Computed values

| crystal | space group | case | method | remark | result | lab value |
|---|---|---|---|---|---|---|
| cubic ScPd2Cd | Fm-3m | - | AM05 | - | reflectivity R(λ = 589 nm) 38.82 %; n at 589 nm 2.286; extinction coefficient at 589 nm 2.037; n at 193 nm 1.033; extinction coefficient at 193 nm 1.730 | - |
| trigonal Ru3RhPt2 | P3m1 | - | HSE06 hybrid DFT | - | V/N 13.9 Å³/atom | - |
| orthorhombic Sb2TeO6 | Ccce | - | HSE06 hybrid DFT | - | computed minimum direct band gap 2.455 eV; median optical transition energy 7.183 eV | - |
| 15R-SiC | R3m | -1.6% uniaxial strain along [1-100] | DFT (PBEsol) | - | hole eff. mass (directional harmonic avg.) 0.692 m₀; ΔE vs. the undeformed cell 3.930 meV per atom; axial stress under uniaxial loading (tensile positive) -7.556 GPa | unstrained SiC (alpha, wurtzite, P63mc): hole mass 1 m_e (300 K) |
| LaCuO3 | Pm-3m | - | vdW-DF-cx | - | density of states N(E) averaged over approximately E_F ± 0.2 eV 0.228 states/eV per atom | - |
| B-Ta2O5 | - | -3% uniaxial strain along [100] | DFT (PBEsol) | - | V/N 11.8 Å³/atom | unstrained Ta2O5 (Pmmm): volume 12.73 Å³/atom (diffraction) |
| CrVHfN3 | P3m1 | - | DFT (PBEsol) | - | single-crystal elastic constant C13 176.4 GPa; single-crystal elastic constant C33 420.5 GPa; single-crystal elastic constant C44 172.7 GPa; largest atomic spin magnetic moment 2.043 Bohr magnetons; VRH Poisson's ratio 0.256; aggregate compressional wave velocity V_P 7.165 km/s | - |
| tetragonal ZnSe | I4/m | - | HSE06 hybrid DFT | - | crystallographic density D_x 4.343 g/cm³; mean distance to the closest neighbouring atom 2.429 angstrom; lattice parameter a 10.45 angstrom; unit cell dimension c 4.044 angstrom; average distance from the Se site to its 4 nearest neighbors 2.483 angstrom | ZnSe (F-43m): density 5.3 g/cm³ (polycrystal, hot-pressed) |
| tetragonal ZrTiGe2Se2 | P4mm | on the lattice of ZrTiSi2Se2 | PET-MAD-S 1.6 (machine-learned potential) | - | single-crystal elastic constant C44 80.36 GPa; VRH Poisson's ratio 0.228; aggregate compressional wave velocity V_P 5.039 km/s; isotropic aggregate V_S 2.993 km/s; Debye temperature (elastic) 378.9 K | - |
| In6AlSb7 | R3m | +2% uniaxial strain along [0001] | r2SCAN meta-GGA | doubtful: the gap is so narrow that the bands may be crossed or inverted | computed band gap E_g 0.08 eV | - |
| NaCl-type GaTe | - | - | OFR2 | - | computed band gap E_g 0.00 eV | GaTe (layered, C2/m): band gap 1.8 eV (0 K) |
| tetragonal FeCu2Ga | P4/mmm | - | DFT-LDA | - | density of states N(E) averaged over approximately E_F ± 0.2 eV 0.417 states/eV per atom; avg. Fermi velocity v_F 3.366 10⁵ m/s; electron spin polarization in an energy window around E_F -31.38 %; Hill shear modulus 81.59 GPa; VRH Young's modulus 214.2 GPa; single-crystal elastic constant C11 253.1 GPa | - |
| rhombohedral C4Cl3CoO4Ge | R3 | at 1 GPa | r2SCAN+D3(BJ) | - | lattice parameter a 9.576 angstrom; unit cell dimension c 8.664 angstrom; crystallographic density D_x 2.534 g/cm³; mean distance to the closest neighbouring atom 1.499 angstrom; minimum first-shell distance around Cl 2.156 angstrom; longest Cl bond length in the first coordination shell 2.156 angstrom | - |
| rhombohedral Co4Ga3Pb | R-3m | - | DFT (PBEsol) | - | lowest Γ-point phonon frequency excluding acoustic modes (imaginary reported as negative) 97.24 1/cm | - |
| monoclinic Mo2VS3Se3 | Cm | - | rev-vdW-DF2 | - | ΔE_f -0.85 eV/atom | - |
| trigonal TaSn3S2Se6 | P3m1 | - | vdW-DF2 | - | density of states N(E) averaged over approximately E_F ± 0.4 eV 0.229 states/eV per atom | - |
| trigonal TiPt2S2Se4 | P-3m1 | +1% biaxial strain in the (0001) plane | r2SCAN+D3(BJ) | - | lattice parameter a 3.666 angstrom; unit cell dimension c 16.19 angstrom; crystallographic density D_x 7.208 g/cm³; mean distance to the closest neighbouring atom 2.493 angstrom; minimum first-shell distance around Pt 2.495 angstrom; longest Pt bond length in the first coordination shell 2.503 angstrom | - |
| Ta5Ga3 | I4/mcm | -0.8% biaxial strain in the (110) plane | GAM | - | density of states N(E) averaged over approximately E_F ± 0.4 eV 0.584 states/eV per atom | - |
| tetragonal SrPtGa2Si | I4mm | at 10 GPa | DFT (PBEsol) | - | V/N 17.7 Å³/atom | - |
| tetragonal Ba2Cu2NiO2Se2 | I4/mmm | - | SevenNet-l3i5 (machine-learned potential) | - | single-crystal elastic constant C44 28.10 GPa; VRH Poisson's ratio 0.301; aggregate compressional wave velocity V_P 4.072 km/s; isotropic aggregate V_S 2.171 km/s; Debye temperature (elastic) 270.9 K | Debye temperature 221 K (polycrystal, calorimetric, T³ term of a βT³ + δT⁵ fit to the heat capacity at 2–15 K) |
| triclinic C6H8O4 | P1 | +2.4% biaxial strain in the (010) plane | SCAN+rVV10 | doubtful | hole eff. mass (directional harmonic avg.) 4.577 m₀ | - |
| HgZnS2 | P63mc | on the lattice of HgZnSe2 | DFT (PBEsol) | - | lowest Γ-point phonon frequency excluding acoustic modes (imaginary reported as negative) 28.18 1/cm | - |
| UCoAl | P-62m | +1.5% biaxial strain in the (0001) plane | DFT (PBEsol) | - | lattice parameter a 6.538 angstrom; unit cell dimension c 3.928 angstrom; crystallographic density D_x 11.10 g/cm³; mean distance to the closest neighbouring atom 2.601 angstrom; minimum first-shell distance around Al 2.496 angstrom; longest Al bond length in the first coordination shell 3.107 angstrom | unstrained UCoAl (Fe2P type, P-62m): a = 6.686 Å |
| monoclinic HgZn4SeTe4 | Cm | - | vdW-DF-cx | doubtful: it includes the strain energy of another functional's geometry | ΔE_f -0.31 eV/atom | - |
| triclinic K2MgZrSe3S | P1 | - | r2SCAN meta-GGA | - | ΔE_f -1.59 eV/atom | - |
| WGa12 | Im-3 | - | DFT (PBEsol) | - | crystallographic density D_x 7.885 g/cm³; mean distance to the closest neighbouring atom 2.744 angstrom; lattice parameter a 7.547 angstrom; average distance from the Ga site to its 11 nearest neighbors 2.820 angstrom | - |
| tetragonal RbKSc2Sb2O | I4mm | - | HSE06 hybrid DFT | doubtful: it includes the strain energy of another functional's geometry | ΔE_f -1.48 eV/atom | - |
| orthorhombic TaNbMo2 | Pmmm | -2% biaxial strain in the (010) plane | r2SCAN meta-GGA | - | density of states N(E) averaged over approximately E_F ± 0.2 eV 0.657 states/eV per atom; avg. Fermi velocity v_F 6.976 10⁵ m/s; ΔE vs. the undeformed cell 12.73 meV per atom; direction-averaged in-plane stress σ_ip (positive for tension) -6.323 GPa | - |
| monoclinic C2H4N4 | P21/c | at 1.5 GPa | r2SCAN+D3(BJ) | doubtful | lattice parameter a 3.488 angstrom | C2H4N4 (P21/c): a = 3.787, b = 12.409, c = 9.118 Å (single crystal, 200 K, single-crystal X-ray diffraction, on the paper's own axes) |
| ZnInGaSnN4 | Amm2 | Cm order with 50% unlike pairs | DFT (PBEsol) | - | V/N 13.4 Å³/atom | - |
| orthorhombic GaAl5SbAs5 | Pmm2 | +3% shear strain between [100] and [010] | B1WC | - | computed band gap E_g 1.69 eV | - |
| hexagonal Ti2Se | P63/mmc | on the lattice of Hf2Se | PET-MAD-S 1.6 (machine-learned potential) | - | single-crystal elastic constant C44 50.26 GPa; VRH Poisson's ratio 0.172; aggregate compressional wave velocity V_P 5.306 km/s; isotropic aggregate V_S 3.340 km/s; Debye temperature (elastic) 397.7 K | - |